Computed values

- In4P2AsSb (Pm, No. 6): PET-OMat-S (machine-learned potential) bulk modulus 47 GPa
- GaAlB2N4 (P3m1, No. 156): SevenNet-0 (machine-learned potential) bulk modulus 258 GPa
- TiSiS4 (P-4m2, No. 115): SevenNet-l3i5+D3(BJ) (machine-learned potential) bulk modulus 27 GPa
- zinc-blende SiGe: PET-OMat-S (machine-learned potential) bulk modulus 72 GPa
- TaNiAl2 (I4/mmm, No. 139): PET-OMat-S (machine-learned potential) bulk modulus 139 GPa
- YIn7N8 (P4/mmm, No. 123): PET-OMat-S (machine-learned potential) bulk modulus 156 GPa
- HfWSi (P3m1, No. 156): PET-OMat-S (machine-learned potential) bulk modulus 151 GPa
- GaAlNBi (Pmm2, No. 25): PET-MAD-S 1.6 (machine-learned potential) bulk modulus 73 GPa
- zinc-blende GaBi (F-43m): r2SCAN+D4 bulk modulus 44 GPa
- Ru (Fm-3m, No. 225): DFT (PBE) bulk modulus 313 GPa; vs measured: Ru (phase not stated): bulk modulus = 314.7 GPa (single crystal, 73 K, Reuss value from single-crystal elastic constants)
- YBiO2Te (I4mm): MACE-MPA-0 (machine-learned potential) bulk modulus 77 GPa
- fcc Pt: DFT (PBE) bulk modulus 252 GPa; vs measured: bulk modulus = 274.1 GPa (single crystal, 300 K, inelastic X-ray scattering)
- LuNbMo4 (F-43m): PET-OMat-S (machine-learned potential) bulk modulus 186 GPa
- Cs2MoNaF6 (Fm-3m, No. 225): MACE-MPA-0 (machine-learned potential) bulk modulus 38 GPa
- Nb2WMoO8 (Pmmm, No. 47): PET-OMat-S (machine-learned potential) (remark: doubtful: it relaxed to a cell whose proportions differ from the given one's by over 8%) bulk modulus 206 GPa
- Cd3SeTe2 (I-4m2, No. 119): DFT (LDA) bulk modulus 52 GPa
- L12 Pt3Ag (Pm-3m): DFT (PBEsol) bulk modulus 241 GPa
- Ge3SSeTe (P3m1, No. 156): PET-OMat-S (machine-learned potential) bulk modulus 34 GPa
- MgCdZn4O6 (P3m1): MACE-MPA-0 (machine-learned potential) bulk modulus 115 GPa
- TiSiO4 (Cmmm, No. 65), at the lattice parameters of HfSiO4: DFT (PBE) bulk modulus 142 GPa
- Sr3ZrTi2O9 (P-3m1, No. 164): SevenNet-0 (machine-learned potential) bulk modulus 158 GPa
- Al2NP (P3m1, No. 156): DFT (LDA) bulk modulus 122 GPa
- SnCd2Se2Te (P-3m1, No. 164): SevenNet-l3i5 (machine-learned potential) bulk modulus 53 GPa
- LaAgSeTe (P21/c, No. 14): PBEsol+D3(BJ) bulk modulus 63 GPa
- RhNiAl2 (P4/mmm): MACE-MPA-0 (machine-learned potential) bulk modulus 182 GPa
- MgZnO2 (Pmn21, No. 31): WC bulk modulus 110 GPa
- NbP (P-6m2): DFT (PBEsol) bulk modulus 200 GPa; vs measured: NbP (I41md): bulk modulus = 207 GPa (synchrotron XRD in a diamond anvil cell)
- NbSi3C4 (P3m1, No. 156): MACE-MPA-0 (machine-learned potential) bulk modulus 190 GPa
- Sc2Sb2S3Te3 (C2/m, No. 12): PBE+D3(BJ) bulk modulus 34 GPa
- α-W: DFT (r2SCAN) bulk modulus 320 GPa; vs measured: bulk modulus = 311.5 GPa (273 K, adiabatic, from single-crystal elastic constants)
- ZrCuP (P-62m, No. 189): SevenNet-l3i5 (machine-learned potential) bulk modulus 139 GPa
- PdCoSe2 (R-3m, No. 166): PET-OMat-S (machine-learned potential) bulk modulus 85 GPa